According to r2SCANh, ZnS (Pm-3n) has a calculated direct band gap of 3.21 eV, a crystal density of 3.32 g cm⁻³ and an E_compound − E_competing phases of 147 meV/atom. In the lab, ZnS (F-43m) shows a band gap of 3.7 eV (295 K, optical transmission). In the lab, ZnS (wurtzite, P63mc) shows a density of 4 g/cm³.
According to DFT (PBE), AgBiI4 (Imma) has a crystal density of 5.36 g cm⁻³, an E_compound − E_competing phases of 39 meV/atom and a cohesive energy per atom of 2.09 eV/atom.
According to r2SCAN+rVV10, MnZn2As2 (Pmm2) has a magnetic moment of 0.00 Bohr magnetons per atom.
At the DFT (r2SCAN) level, Mn3Ni3As2 (R3m) (remark: the magnetic order is undecided) shows a maximum local magnetic moment of 3.83 μB, a magnetisation μ0M of 0.00 T, an absolute spin polarisation at the Fermi level of 0.0 % and a ferromagnetic stabilization energy relative to the lowest competing magnetic order of -3 meV per magnetic atom.
According to DFT (r2SCAN), a (010) slab of YPb2 (Cmcm) has a surface energy σ of 0.73 J/m2.
At the hybrid DFT (HSE06) level, CsTlWO4 (P-3m1) shows a ΔEf of -1.88 eV/atom.
According to r2SCAN fit to orders, mean field, RbFeO2 (I-42d) (transition: Néel) has a mean-field Néel temperature T_N from energy mapping of 1861 K.
According to r2SCAN+rVV10, YBiTe3 (R-3m) has a cell volume per atom of 35.0 A^3/atom.
According to DFT (PBE), MoFeB (Pnma) (no spin) has a crystal density of 8.73 g cm⁻³, a cohesive energy per atom of 6.19 eV/atom and a DOS at the Fermi level of 1.14 per eV per atom.
According to PBEsol+DMFT at 600 K, paramagnetic, Mn3(BO3)2 (Pnnm) (double counting: following, kelvin: 600) has a paramagnetic DFT+DMFT gap of 4.5 eV, a maximum persistent local magnetic moment along one axis in the paramagnetic state (DMFT) of 4.9 μB and a largest single-axis instantaneous local moment from dynamical mean-field theory of 4.88 μB.
At the DFT (r2SCAN) level, LuPdIn (P-62m) shows a modulus of elasticity in shear of 32 GPa and a modulus of elasticity in tension of 87 GPa.
According to DFT (r2SCAN), W4FeNiB4 (P4/mnc) has a magnetic moment of 0.00 Bohr magnetons per atom.
At the DFT (PBE) level, BaAsCl (Pnma) shows a ΔEf of -1.65 eV/atom.
According to DFT (r2SCAN), Tc3Ge (Pm-3m) (no spin) has a calculated bandgap of 0.00 eV.
At the DFT (r2SCAN) level, Y2CBr (I41/amd) shows a bulk modulus B of 83 GPa.
According to r2SCAN+rVV10, BaThBi2 (Fm-3m) has a magnetic moment of 0.00 Bohr magnetons per atom.
According to DFT (PBE), TaWTe (P4/nmm) has a cell volume per atom of 21.5 A^3/atom.
At the r2SCAN+rVV10 level, TlBSe3 (Cc) shows a crystal density of 6.25 g cm⁻³, an E_compound − E_competing phases of -2 meV/atom and a cohesive energy per atom of 3.64 eV/atom.
At the DFT (r2SCAN) level, double perovskite Ba2CdReO6 shows a crystal density of 7.66 g cm⁻³, an E_compound − E_competing phases of -16 meV/atom and a cohesive energy per atom of 5.31 eV/atom.
According to DFT (PBE), Cs3Au2Sn2 (P-42m) has a ΔEf of -0.30 eV/atom.
According to DFT (r2SCAN), ThSbS (P4/nmm) has a magnetic moment of 0.00 Bohr magnetons per atom.
At the DFT (PBE) level, KAs4O6Br (P6/mmm) shows a crystal density of 3.71 g cm⁻³, an E_compound − E_competing phases of -18 meV/atom and a cohesive energy per atom of 4.05 eV/atom.
At the hybrid DFT (HSE06) level, BaHo2NiO5 (Immm) shows a ΔEf of -2.99 eV/atom.
According to DFT (PBE), SrMg2FeH8 (P-3m1) has a calculated bandgap of 1.69 eV.
At the DFT (r2SCAN) level, Ag2Al4Te7 (C2) shows a cell volume per atom of 31.6 A^3/atom.
At the DFT (r2SCAN) level, LiNiSn (F-43m) shows a crystal density of 5.94 g cm⁻³, an E_compound − E_competing phases of 186 meV/atom, a cohesive energy per atom of 3.29 eV/atom and a DOS at the Fermi level of 0.54 per eV per atom.
According to r2SCAN+U, Ra3Ni3O8 (P-3m1) has a cell volume per atom of 15.5 A^3/atom.
According to r2SCAN+U, BaFeTeO6 (C2221) (remark: the magnetic order is undecided) has a magnetic moment of 0.44 Bohr magnetons per atom.
At the DFT (r2SCAN) level, PbMg(CO3)2 (R-3) shows a ΔEf of -1.85 eV/atom.
According to r2SCAN+rVV10, Cs2Be2PtSe4 (Cmc21) has a ΔEf of -1.01 eV/atom.
According to DFT (r2SCAN), HfNiBi (Pmma) has a cell volume per atom of 22.4 A^3/atom.
According to DFT (PBE), Sr2FeN2 (I4/mmm) has a magnetic moment of 0.39 Bohr magnetons per atom.